Computed values

Compound  Space group  Case  Method  Remark  Computed E$_{g}$ [eV]  measured
TiSiC2  P3m1  -2.4% uniaxial strain along [11-20]  PBE0  -  2.0  -
zeta-Fe2N-type W$_{2}$C  -  -1.6% uniaxial strain along [001]  PBEsol  -  0.0  unstrained W2C (orthorhombic, Pbcn): band gap = 0 eV (metallic, no gap)
ordered Hg$_{0.5}$Zn$_{0.5}$O  P3m1  -  SCAN  -  0.0  -
B1 PbTe  -  -  PBE0@PBE  -  1.7  band gap = 0.19 eV (rock salt, 4 K, earlier experiment)
ordered Sn$_{0.125}$Si$_{0.875}$C  P3m1  +2.25% shear strain between [11-20] and [0001]  GFN1-xTB (tight binding)  -  1.8  -
SrCaZrTiO$_{6}$  P$\bar{4}$2$_{1}$m  -  r2SCAN  -  2.5  -
K$_{4}$BiAsO$_{5}$  Amm2  -  PBE  -  0.0  -
Y$_{2}$GeSiO$_{7}$  Cm  +1% biaxial strain in the (010) plane  PBE  -  4.3  -
Ga$_{3}$B$_{2}$P$_{3}$Sb$_{2}$  R3m  at 8 GPa  r2SCAN  -  0.0  -
AlTaO$_{4}$  P$\bar{4}$m2  at 12 GPa  GW (G0W0 from PBE)  -  4.8  -
CaAg$_{5}$  P6/mmm  on the lattice of SrAg5  PBEsol  -  0.0  -
Li$_{4}$Na$_{2}$HgPb  P4/mmm  -0.8% biaxial strain in the (001) plane  BLYP  -  0.0  -
wolframite-type InTaO$_{4}$  -  -  HSE06@PBE  -  5.4  -
Ba2TiSi2O8  P4bm  +1.5% biaxial strain in the (001) plane  PBE  -  3.8  -
TiTa$_{2}$NbN$_{4}$  P2/m  at 1.5 GPa  PBEsol  -  0.0  -
IF$_{3}$  Cmc2$_{1}$  +1.5% shear strain between [001] and [010]  revTPSS  -  2.0  -
Li3Sb  Fm-3m  +1.2% biaxial strain in the (111) plane  PBEsol  -  0.7  unstrained Li3Sb (β, Fm-3m): band gap = 1.25 eV
CaSrZr2O6  P4/mmm  -  r2SCAN  -  3.9  -
Au$_{3}$Cu$_{5}$O$_{4}$  C2  on the lattice of In3Cu5O4  PBE  doubtful: the gap is so narrow that the bands may be crossed or inverted  0.0  -
Li$_{3}$ScGa$_{2}$S$_{6}$  -  2D sheet, on the lattice of Li3AlGa2S6  HSE06  -  3.9  -
RbCuTe  P4/nmm  -  r²SCAN+D3(BJ)  -  0.8  -
PtWSe$_{4}$  P2/m  at 4 GPa  r2SCAN  -  0.0  -
Hf$_{3}$Zr$_{3}$Al$_{2}$N$_{2}$  Amm2  +1.2% biaxial strain in the (100) plane  PBEsol  -  0.0  -
ZrS$_{2}$  -  2D sheet  LDA  -  0.9  -
SnGeSi$_{2}$O$_{8}$  Pm  -2.25% biaxial strain in the (100) plane, other dimensions held  r2SCAN  -  3.8  -
Ba2LaRuO6  P-1  -  LAK  -  1.3  -
ordered HfS$_{0.5}$Se$_{1.5}$  P$\bar{3}$m1  -  LDA  -  0.2  HfS0.5Se1.5 (alloy, P-3m1): band gap = 1.35 eV (300 K, optical absorption edge)
cubic SrTiO3  Pm-3m  +1.5% biaxial strain in the (001) plane, other dimensions held  AM05  -  1.8  unstrained SrTiO3 (perovskite, Pm-3m): band gap = 3.3 eV
SnGeSeTe  Pmn2$_{1}$  +1.5% uniaxial strain along [100]  HSE06@PBE  -  0.7  -
ordered Ta$_{0.25}$Nb$_{0.75}$C  Pmm2  +1.2% biaxial strain in the (100) plane  PBEsol  -  0.0  -
Mn$_{3}$Ga  Pm$\bar{3}$n  -  r²SCAN+rVV10  not the ground state  0.0  Mn3Ga (tetragonal DO22, I4/mmm): band gap = 0 eV (a metal, no gap)
Ge$_{4}$SSe$_{2}$Te  Pm  Pm order with 44% unlike pairs  PBE0@PBE  -  1.5  -